{"formula": "Lu3FeO6", "sg": "Amm2", "xc": "r2SCAN", "largest atom-resolved magnetic moment [μB]": 3.62, "μ_0M [T]": 0.00, "E(lowest non-FM order) − E(FM) [meV per magnetic atom]": -117}
{"formula": "Al6 Au3 Fe1", "sg": "P3m1", "xc": "r2SCAN", "largest atom-resolved magnetic moment [μB]": 1.25, "μ_0M [T]": 0.00, "magnitude of the spin polarization at the Fermi level [%]": 0.0, "E(lowest non-FM order) − E(FM) [meV per magnetic atom]": -39}
{"formula": "Cu1 Fe1 La1 O5 Sr1", "sg": "Pmmm", "xc": "r2SCAN+U", "largest atom-resolved magnetic moment [μB]": 3.71, "μ_0M [T]": 0.00, "E(lowest non-FM order) − E(FM) [meV per magnetic atom]": -54}
{"formula": "Ca2ReTcO6", "sg": "P-1", "xc": "r2SCAN", "largest atom-resolved magnetic moment [μB]": 1.54, "μ_0M [T]": 0.00}
{"formula": "Li11Fe2N7", "sg": "C2", "xc": "r2SCAN", "largest atom-resolved magnetic moment [μB]": 1.95, "μ_0M [T]": 0.00, "E(lowest non-FM order) − E(FM) [meV per magnetic atom]": -80}
{"formula": "TiMnNi2Be4", "sg": "I4/mmm", "xc": "r2SCAN+rVV10", "largest atom-resolved magnetic moment [μB]": 2.88, "μ_0M [T]": 0.15, "magnitude of the spin polarization at the Fermi level [%]": 12, "E(lowest non-FM order) − E(FM) [meV per magnetic atom]": 41}
{"formula": "Mn1 O4 P1 Rb1", "sg": "Pna21", "xc": "r2SCAN+U", "largest atom-resolved magnetic moment [μB]": 4.11, "μ_0M [T]": 0.00, "E(lowest non-FM order) − E(FM) [meV per magnetic atom]": -4.1, "experiment": "Mn1 O4 P1 Rb1 (P21): ordered moment = 4.21 μB (for Mn, 2 K, neutron powder diffraction)"}
{"formula": "Ca2 O6 Tc1 V1", "sg": "P21/c", "xc": "r2SCAN+U", "largest atom-resolved magnetic moment [μB]": 1.46, "μ_0M [T]": 0.00}
{"formula": "Mn(OH)Br", "sg": "P63mc", "xc": "r2SCAN+rVV10", "largest atom-resolved magnetic moment [μB]": 4.20, "μ_0M [T]": 0.00, "E(lowest non-FM order) − E(FM) [meV per magnetic atom]": -13}
{"formula": "Fe1 O4 Rb2 Ti1", "sg": "Cmc21", "xc": "r2SCAN+U", "remark": "the magnetic order is undecided", "largest atom-resolved magnetic moment [μB]": 3.25, "μ_0M [T]": 0.00, "E(lowest non-FM order) − E(FM) [meV per magnetic atom]": 0.0}
{"formula": "stibivanite-2M (VSb2O5)", "xc": "r2SCAN+U", "largest atom-resolved magnetic moment [μB]": 0.69, "μ_0M [T]": 0.00, "E(lowest non-FM order) − E(FM) [meV per magnetic atom]": -3}
{"formula": "U2H2Te", "sg": "I4/mmm", "xc": "PBE", "largest atom-resolved magnetic moment [μB]": 1.11, "μ_0M [T]": 0.49, "magnitude of the spin polarization at the Fermi level [%]": 23, "E(lowest non-FM order) − E(FM) [meV per magnetic atom]": 10}
{"formula": "Cu1 F4 Na1", "sg": "P21/c", "xc": "r2SCAN", "largest atom-resolved magnetic moment [μB]": 1.14, "μ_0M [T]": 0.00, "E(lowest non-FM order) − E(FM) [meV per magnetic atom]": -131}
{"formula": "Cl4 Cr2 Mg1 O2", "sg": "P21/c", "xc": "r2SCAN+rVV10", "remark": "the magnetic order is undecided", "largest atom-resolved magnetic moment [μB]": 2.42, "μ_0M [T]": 0.42}
{"formula": "Co2 H1 Rh1 Ta1", "sg": "P4/mmm", "xc": "r2SCAN", "largest atom-resolved magnetic moment [μB]": 0.69, "μ_0M [T]": 0.21, "magnitude of the spin polarization at the Fermi level [%]": 86, "E(lowest non-FM order) − E(FM) [meV per magnetic atom]": 52}
{"formula": "Lu2 O6 Sc1 Yb1", "sg": "R3", "xc": "r2SCAN", "largest atom-resolved magnetic moment [μB]": 0.93, "μ_0M [T]": 0.09, "E(lowest non-FM order) − E(FM) [meV per magnetic atom]": 0.0}